compound  space group  system  method  remark  net magnetic moment μ [μB per atom]  measured
Mn3ZnS2Te2  R3m  -  HSE06  not the ground state  1.88  -
AgCoSc2  P4/mmm  -  PBEsol  doubtful  0.09  -
CrAsS4  C2/m  -  r2SCAN+rVV10  -  0.44  -
Mn5S2Te3  R3m  on the lattice of Zn5S2Te3  PBEsol  -  2.23  -
GaNiRuSi  Pmmm  keeping the RuNiGaAl lattice  HSE06  -  0.17  -
NiPt2Co  P2/m  under biaxial strain of +2.4% in the (001) plane  HSE12  -  0.90  -
Pb2Mn  I4/mcm  keeping the MnSn2 lattice  r2SCAN+SOC  -  1.21  -
ReCaBr5Cl  P1  -  rVV10  not the ground state  0.38  -
PuCs2Cl6  P-3m1  -  HSE06  -  0.44  -
Cu2HfTi3  P4/mmm  -  PBEsol+SOC  -  0.19  -
Co3YB2  P6/mmm  keeping the ScCo3B2 lattice  PBEsol  doubtful  0.00  -
PtNO2F6  Cmmm  1 GPa  HISS  -  0.10  -
InCoMn2  F-43m  -  optPBE-vdW  not the ground state  1.97  saturation moment per atom 0.475 μB (polycrystal, 5 K, SQUID)
TiYBr2Cl4  P1  -  BEEF-vdW  -  0.12  -
Ba2ErBiO6  Fm-3m  -  HSE06  -  0.30  -
TlMoOCl4  C2  -  optB86b-vdW+U  -  0.14  -